Calculated properties

Compound  Symmetry  System  Functional  Volume [Å³ per atom]  observed
CaZnSi2N4  I-4  -  DFT (PBEsol)  11  -
ordered In0.75Al0.25P  Amm2  -  r2SCAN meta-GGA  24  -
BaNiCu2  R-3m  -  optB86b-vdW  20  -
Ba2CaLaSb2  P-4m2  -  PET-MAD-S 1.6 (machine-learned potential)  38  -
TlInSeBr6  I-4  -  r2SCAN meta-GGA  32  -
ZnLaScCd  F-43m  -  r2SCAN meta-GGA  25  -
zinc blende AlN  -  +1.5% uniaxial strain along [111]  DFT-LDA  10  unstrained AlN (P63mc): volume = 10.43 Å³/atom (diffraction)
Hf2InC MAX phase  -  -  HSE06 hybrid DFT  18  -